When stishovite (SiO2) is calculated with DFT (PBEsol), the modulus of rigidity (Hill average) is 209.7 GPa, the E_Hill is 507.6 GPa, the elastic tensor component C11 is 419.4 GPa, the elastic tensor component C12 is 196.3 GPa, the elastic tensor component C13 is 186.3 GPa and the elastic tensor component C33 is 715.5 GPa. When it is measured, the shear modulus is 220 GPa (stishovite, 298 K, Voigt-Reuss-Hill average), the Young's modulus is 531 GPa (ultrasonic sound velocities), the C11 is 453 GPa (stishovite (rutile structure), 298 K), the C12 is 211 GPa (stishovite (rutile structure), 298 K), the C13 is 203 GPa (stishovite (rutile structure), 298 K) and the C33 is 776 GPa (stishovite (rutile structure), 298 K).
We ran PET-OMAD-S (machine-learned potential) on cubic InB3P4 [P-43m] and found that its modulus of rigidity (Hill average) is 70.70 GPa, its E_Hill is 178.5 GPa, its frequency of the highest optical mode at Γ in the computed cell is 656.5 1/cm, its energy of mixing ΔE_mix (reference states: InP and BP, both in space group F-43m) is 400.4 meV per atom, its polycrystalline Poisson's ratio ν (Hill average) is 0.263 and its Vickers hardness (empirical model) is 10.68 GPa.
We ran PET-OMAD-S (machine-learned potential) on zinc-blende HgTe and found that its modulus of rigidity (Hill average) is 8.77 GPa, its E_Hill is 24.40 GPa, its elastic tensor component C11 is 42.62 GPa, its elastic tensor component C12 is 34.94 GPa, its elastic tensor component C44 is 15.09 GPa and its frequency of the highest optical mode at Γ in the computed cell is 130.7 1/cm. In the lab, it shows a shear modulus of 14.7 GPa, a Young's modulus of 39.4 GPa (290 K, Hill average from single-crystal stiffnesses), a C11 of 53.6 GPa (cubic), a C12 of 36.76 GPa (single crystal, 290 K, ultrasonic) and a C44 of 20.4 GPa (single crystal, 290 K).
When delafossite CuRhO2 [R-3m] is calculated with PET-OMAD-S (machine-learned potential), the modulus of rigidity (Hill average) is 35.89 GPa, the E_Hill is 100.9 GPa, the elastic tensor component C11 is 208.1 GPa, the elastic tensor component C12 is 117.3 GPa, the elastic tensor component C13 is 170.4 GPa and the elastic tensor component C33 is 415.3 GPa.
When LiH [Fm-3m] (at 20 GPa) is calculated with PET-OMAD-S (machine-learned potential), the modulus of rigidity (Hill average) is 94.89 GPa, the E_Hill is 239.0 GPa, the elastic tensor component C11 is 318.9 GPa, the elastic tensor component C12 is 88.70 GPa, the elastic tensor component C44 is 83.38 GPa and the polycrystalline Poisson's ratio ν (Hill average) is 0.259. In experiments on LiH (Fm-3m) at ambient pressure, the shear modulus is 35.6 GPa (polycrystal, 298 K, 7Li isotope, ultrasound), the Young's modulus is 78.1 GPa (polycrystal, 298 K, 6Li isotope, ultrasound), the C12 is 15 GPa (single crystal, ultrasonic) and the Poisson's ratio is 0.089 (polycrystal, 298 K, 7Li isotope, Voigt average of single-crystal constants, ultrasound). In experiments on LiH (NaCl type, Fm-3m) at ambient pressure, the C11 is 67.5 GPa (single crystal, 298 K, 7Li isotope, ultrasonic) and the C44 is 46.2 GPa (single crystal, 298 K, 7Li isotope, ultrasonic).
We ran PET-OMAD-S (machine-learned potential) on hexagonal BeHfSi [P6_3/mmc] and found that its modulus of rigidity (Hill average) is 123.2 GPa, its E_Hill is 287.7 GPa, its elastic tensor component C11 is 317.6 GPa, its elastic tensor component C12 is 60.62 GPa, its elastic tensor component C13 is 75.00 GPa and its elastic tensor component C33 is 248.8 GPa.
We ran PET-OMAD-S (machine-learned potential) on monoclinic Cu3AlGa2O6 [C2/m] and found that its modulus of rigidity (Hill average) is 61.10 GPa, its E_Hill is 163.4 GPa, its frequency of the highest optical mode at Γ in the computed cell is 712.1 1/cm, its energy of mixing ΔE_mix (reference states: CuGaO2 and CuAlO2, both in space group R-3m) is 4.359 meV per atom, its polycrystalline Poisson's ratio ν (Hill average) is 0.337 and its polycrystalline longitudinal elastic wave velocity v_l is 6.481 km s⁻¹.
When B2 AuZn is calculated with PET-OMAD-S (machine-learned potential), the modulus of rigidity (Hill average) is 20.46 GPa, the E_Hill is 58.32 GPa, the elastic tensor component C11 is 135.3 GPa, the elastic tensor component C12 is 127.6 GPa, the elastic tensor component C44 is 51.18 GPa and the polycrystalline Poisson's ratio ν (Hill average) is 0.425. In the lab, AuZn (Pm-3m) shows a C11 of 147.4 GPa (single crystal, experiment), a C12 of 133.9 GPa (single crystal, experiment) and a C44 of 54.52 GPa (single crystal, ultrasonic pulse echo).
We ran PET-OMAD-S (machine-learned potential) on hexagonal-diamond Ge [P6_3/mmc] and found that its modulus of rigidity (Hill average) is 41.87 GPa, its E_Hill is 102.0 GPa, its elastic tensor component C11 is 119.8 GPa, its elastic tensor component C12 is 33.95 GPa, its elastic tensor component C13 is 26.67 GPa and its elastic tensor component C33 is 129.0 GPa. Experimentally, Ge (Fd-3m) has a shear modulus of 54.6 GPa and a Young's modulus of 128 GPa.
When MgCu2-type ZrV2 is calculated with PET-MAD-S 1.6 (machine-learned potential), the modulus of rigidity (Hill average) is 29.88 GPa, the E_Hill is 81.99 GPa, the elastic tensor component C11 is 166.7 GPa, the elastic tensor component C12 is 76.88 GPa, the elastic tensor component C44 is 22.62 GPa and the polycrystalline Poisson's ratio ν (Hill average) is 0.372. Experimentally, ZrV2 (Fd-3m) has a Young's modulus of 54.5 GPa (resonant ultrasound spectroscopy).
We ran PET-OMAD-S (machine-learned potential) on cubic HfPd2Al [Fm-3m] (on the lattice of HfCu2Al) and found that its modulus of rigidity (Hill average) is 41.16 GPa, its E_Hill is 117.1 GPa, its elastic tensor component C11 is 283.7 GPa, its elastic tensor component C12 is 235.4 GPa, its elastic tensor component C44 is 58.79 GPa and its polycrystalline Poisson's ratio ν (Hill average) is 0.422.
When zinc-blende GaP is calculated with DFT (PBEsol), the modulus of rigidity (Hill average) is 53.20 GPa, the E_Hill is 132.1 GPa, the elastic tensor component C11 is 134.8 GPa, the elastic tensor component C12 is 60.43 GPa, the elastic tensor component C44 is 67.65 GPa and the polycrystalline Poisson's ratio ν (Hill average) is 0.242. Experiment gives it a shear modulus of 55.3 GPa (isotropic average of measured elastic constants), a Young's modulus of 140 GPa, a C11 of 141.2 GPa (cubic ZnS structure), a C12 of 62.03 GPa (zinc blende, 300 K), a C44 of 70.3 GPa (cubic) and a Poisson's ratio of 0.305 (298 K).
We ran DFT (PBEsol) on rhombohedral ordered RuGe0.25Si0.75 [R3] and found that its modulus of rigidity (Hill average) is 103.8 GPa, its E_Hill is 269.3 GPa, its elastic tensor component C11 is 379.1 GPa, its elastic tensor component C12 is 154.4 GPa and its elastic tensor component C13 is 131.4 GPa.
We ran PET-OMat-S (machine-learned potential) on cubic VFeP [F-43m] and found that its modulus of rigidity (Hill average) is 121.4 GPa, its E_Hill is 304.2 GPa, its elastic tensor component C11 is 357.4 GPa, its elastic tensor component C12 is 129.4 GPa, its elastic tensor component C44 is 126.6 GPa and its polycrystalline Poisson's ratio ν (Hill average) is 0.253.
We ran PET-OMAD-S (machine-learned potential) on Heusler ScNi2Ga and found that its modulus of rigidity (Hill average) is 43.79 GPa, its E_Hill is 118.8 GPa, its elastic tensor component C11 is 170.8 GPa, its elastic tensor component C12 is 122.1 GPa, its elastic tensor component C44 is 64.84 GPa and its polycrystalline Poisson's ratio ν (Hill average) is 0.357.
When L12 Pt3Sc [Pm-3m] is calculated with PET-OMAD-S (machine-learned potential), the modulus of rigidity (Hill average) is 95.74 GPa, the E_Hill is 247.9 GPa, the elastic tensor component C11 is 294.7 GPa, the elastic tensor component C12 is 154.1 GPa, the elastic tensor component C44 is 117.7 GPa and the polycrystalline Poisson's ratio ν (Hill average) is 0.294.
When cubic ordered LaAs0.75P0.25 [Pm-3m] is calculated with DFT (PBEsol), the modulus of rigidity (Hill average) is 42.86 GPa, the E_Hill is 107.6 GPa, the frequency of the highest optical mode at Γ in the computed cell is 179.2 1/cm, the energy of mixing ΔE_mix (reference states: LaP and LaAs, both in space group Fm-3m) is 5.615 meV per atom, the polycrystalline Poisson's ratio ν (Hill average) is 0.255 and the polycrystalline longitudinal elastic wave velocity v_l is 4.658 km s⁻¹.
We ran PET-OMAD-S (machine-learned potential) on D022 NbAl3 [I4/mmm] and found that its modulus of rigidity (Hill average) is 85.36 GPa, its E_Hill is 205.1 GPa, its elastic tensor component C11 is 211.2 GPa, its elastic tensor component C12 is 104.9 GPa, its elastic tensor component C13 is 35.81 GPa and its elastic tensor component C33 is 256.2 GPa.
When antifluorite K2Se is calculated with PET-OMAD-S (machine-learned potential), the modulus of rigidity (Hill average) is 7.73 GPa, the E_Hill is 19.98 GPa, the elastic tensor component C11 is 27.57 GPa, the elastic tensor component C12 is 10.27 GPa, the elastic tensor component C44 is 7.17 GPa and the polycrystalline Poisson's ratio ν (Hill average) is 0.292.
When zircon (ZrSiO4) is calculated with DFT (PBEsol), the modulus of rigidity (Hill average) is 101.6 GPa, the E_Hill is 264.3 GPa, the elastic tensor component C11 is 406.2 GPa, the elastic tensor component C12 is 68.09 GPa and the elastic tensor component C13 is 149.7 GPa. In experiments on it, the shear modulus is 108.92 GPa (zircon, single crystal, 298 K, Hill average from single-crystal elastic constants, ultrasonic pulse), the Young's modulus is 165 GPa (zircon, ceramic, 298 K), the C11 is 424.4 GPa (zircon), the C12 is 70.3 GPa (zircon, single crystal, nonmetamict) and the C13 is 154.2 GPa (zircon, single crystal, set ii of three).
We ran DFT (PBE) on cubic NaH [Fm-3m] (at 12 GPa) and found that its modulus of rigidity (Hill average) is 33.77 GPa, its E_Hill is 86.02 GPa, its elastic tensor component C11 is 128.1 GPa, its elastic tensor component C12 is 30.96 GPa and its elastic tensor component C44 is 26.39 GPa.
We ran PET-OMAD-S (machine-learned potential) on cubic CuAl3 [Pm-3m] and found that its modulus of rigidity (Hill average) is 33.77 GPa, its E_Hill is 89.42 GPa, its elastic tensor component C11 is 138.4 GPa, its elastic tensor component C12 is 57.72 GPa, its elastic tensor component C44 is 29.98 GPa and its polycrystalline Poisson's ratio ν (Hill average) is 0.324.
We ran PET-OMat-S (machine-learned potential) on cubic VCoSi [F-43m] and found that its modulus of rigidity (Hill average) is 95.72 GPa, its E_Hill is 245.9 GPa, its elastic tensor component C11 is 315.0 GPa, its elastic tensor component C12 is 128.0 GPa, its elastic tensor component C44 is 97.23 GPa and its polycrystalline Poisson's ratio ν (Hill average) is 0.285.
We ran PET-OMAD-S (machine-learned potential) on AlGa3P4 [P-43m] and found that its modulus of rigidity (Hill average) is 44.45 GPa, its E_Hill is 112.4 GPa, its frequency of the highest optical mode at Γ in the computed cell is 420.0 1/cm, its energy of mixing ΔE_mix (reference states: GaP and AlP, both in space group F-43m) is 2.855 meV per atom, its polycrystalline Poisson's ratio ν (Hill average) is 0.265 and its Vickers hardness (empirical model) is 6.711 GPa.
We ran PBE+D3(BJ) on GeSiC2 [P-6m2] (-2% uniaxial strain along [1-100]) and found that its modulus of rigidity (Hill average) is 46.39 GPa, its E_Hill is 119.6 GPa, its E(ε) − E(0) is 7.776 meV per atom, its uniaxial stress (tension positive) is -8.447 GPa and its polycrystalline Poisson's ratio ν (Hill average) is 0.289.
When cubic Sn3PbTe4 [Pm-3m] is calculated with DFT (PBE), the modulus of rigidity (Hill average) is 26.67 GPa, the E_Hill is 65.78 GPa, the frequency of the highest optical mode at Γ in the computed cell is 84.64 1/cm, the energy of mixing ΔE_mix (reference states: PbTe and SnTe, both in space group Fm-3m) is 4.670 meV per atom, the polycrystalline Poisson's ratio ν (Hill average) is 0.234 and the polycrystalline longitudinal elastic wave velocity v_l is 3.392 km s⁻¹.
When orthorhombic B3SbAs2 [Imm2] is calculated with PET-OMAD-S (machine-learned potential), the modulus of rigidity (Hill average) is 90.13 GPa, the E_Hill is 216.2 GPa, the frequency of the highest optical mode at Γ in the computed cell is 676.4 1/cm, the energy of mixing ΔE_mix (reference states: BAs and BSb, both in space group F-43m) is 33.07 meV per atom, the polycrystalline Poisson's ratio ν (Hill average) is 0.200 and the polycrystalline longitudinal elastic wave velocity v_l is 6.525 km s⁻¹.
When NbRuSb half-Heusler is calculated with PET-OMAD-S (machine-learned potential), the modulus of rigidity (Hill average) is 61.15 GPa, the E_Hill is 163.6 GPa, the elastic tensor component C11 is 251.7 GPa, the elastic tensor component C12 is 125.3 GPa, the elastic tensor component C44 is 59.84 GPa and the frequency of the highest optical mode at Γ in the computed cell is 233.6 1/cm.
We ran PET-OMat-S (machine-learned potential) on tetragonal NiPd [I4_1/amd] and found that its modulus of rigidity (Hill average) is 55.34 GPa, its E_Hill is 150.3 GPa, its elastic tensor component C11 is 208.1 GPa, its elastic tensor component C12 is 170.9 GPa, its elastic tensor component C13 is 146.3 GPa and its elastic tensor component C33 is 238.0 GPa.
We ran PET-MAD-S 1.6 (machine-learned potential) on tetragonal TiMo3 [P4/mmm] and found that its modulus of rigidity (Hill average) is 76.59 GPa, its E_Hill is 198.2 GPa, its elastic tensor component C11 is 296.5 GPa, its elastic tensor component C12 is 99.81 GPa, its elastic tensor component C13 is 100.1 GPa and its elastic tensor component C33 is 251.4 GPa.
When rhombohedral BaHgO2 [R-3m] (-1% biaxial strain in the (0001) plane) is calculated with DFT (PBEsol), the modulus of rigidity (Hill average) is 11.47 GPa, the E_Hill is 32.17 GPa, the elastic tensor component C11 is 65.08 GPa, the elastic tensor component C12 is 33.44 GPa and the elastic tensor component C13 is 48.30 GPa.
We ran PET-OMAD-S (machine-learned potential) on baddeleyite TiO2 and found that its modulus of rigidity (Hill average) is 99.75 GPa, its E_Hill is 256.5 GPa, its polycrystalline Poisson's ratio ν (Hill average) is 0.285, its polycrystalline longitudinal elastic wave velocity v_l is 8.465 km s⁻¹, its polycrystalline transverse sound velocity is 4.638 km s⁻¹ and its Θ_D (elastic) is 726.1 K. As measured, TiO2 (phase not stated) has a shear modulus of 112 GPa, a Poisson's ratio of 0.28 (polycrystal, 298 K) and a Debye temperature of 760 K (limit as T approaches 0 K). As measured, TiO2 (rutile, P42/mnm) has a Young's modulus of 277 GPa, a longitudinal speed of sound of 9.262 km/s (single crystal, 298 K, Hill average from single-crystal constants, ultrasonic pulse) and a transverse speed of sound of 5.14 km/s (polycrystal).